Simulation summary

MgReSbBi (space group I4/mmm, No. 139), at 2 GPa; optB88-vdW; average volume per atom 23 Å³ per atom
BeSbSe3 (space group R-3, No. 148); PET-OMAD-S+D3(BJ) (machine-learned potential); arithmetic mean of the Voigt and Reuss shear moduli 17.29 GPa; E_VRH 45.83 GPa; C11 104.4 GPa; C12 44.93 GPa; C13 26.62 GPa; C33 41.08 GPa
Co3Cu (space group P-3m1, No. 164), +1.5% biaxial (11-20) strain at constant perpendicular cell length; DFT-PBEsol; DOS within ~0.2 eV of E_F 0.786 states/eV per atom; spin polarisation of the electronic states near the Fermi level -58.60 %; highest spin moment of any atom 1.585 μ_B; E(ε) − E(0) 7.235 meV/atom; average in-plane normal stress (+ tensile, − compressive) 7.017 GPa
ordered Si0.25Ge0.75O2 (space group P3m1, No. 156); revPBE; electron band mass 0.38 m₀
In8GeSiO16 (space group P-1); TPSS (remark: doubtful); orientationally averaged effective hole mass (harmonic average) 5.541 m₀
SbBN2 (space group P-3m1, No. 164), uniaxial strain ε = +4.5% along [0001]; HSE06@PBE; theoretical lowest direct bandgap 2.695 eV
Fe2HgCd (space group Fm-3m); DFT-PBE (remark: not the ground state); mass per unit volume 10.54 g/cm3; nearest-neighbor distance averaged over all atoms 2.790 Å; lattice parameter a 6.443 Å; avg. NN distance at the Fe site (8 neighbors) 2.790 Å
ordered Sn0.5Ge0.5S2, sheet; HSE06+D3(BJ); E_vac − E_CBM 5.2 eV
half-Heusler MnPtSn (space group F-43m); DFT-PBE; average volume per atom 20 Å³ per atom; vs experimental value: volume = 20.47 Å³/atom (diffraction)
GeSiO4 (space group Cm), Cm order with 75% unlike pairs; MACE-MPA-0 (machine-learned potential); average volume per atom 19 Å³ per atom
fcc copper; DFT-PBEsol; DOS within ~0.2 eV of E_F 0.297 states/eV per atom; average v_F 10.96 10⁵ m/s; arithmetic mean of the Voigt and Reuss shear moduli 58.65 GPa; E_VRH 157.3 GPa; C11 204.8 GPa; C12 145.0 GPa; vs experimental value: shear modulus = 45.5 GPa (polycrystal, 291 K, worked, oscillation method), Young's modulus = 117 GPa (bulk material), C11 = 168.3 GPa (fcc), C12 = 121.4 GPa (cubic, single crystal, 298 K)
Li2NbBiO6 (space group R3), +3.6% biaxial strain in the (0001) plane; HSE06@PBE; theoretical energy gap 2.5 eV
CdNiO2 (space group P3m1, No. 156); DFT-r2SCAN; DOS within ~0.2 eV of E_F 0.425 states/eV per atom; average v_F 2.110 10⁵ m/s; spin polarisation of the electronic states near the Fermi level -94.19 %; highest spin moment of any atom 1.571 μ_B
SnS (stannous sulfide), sheet; HSE06@PBE; theoretical energy gap 1.8 eV
TiNiGe2Si2 (space group C2), at 10 GPa; DFT-r2SCAN; DOS within ~0.2 eV of E_F 0.522 states/eV per atom
GeSi5C5Sn (space group R3, No. 146), +2% (0001) biaxial strain; HSE06@PBE; theoretical energy gap 2.2 eV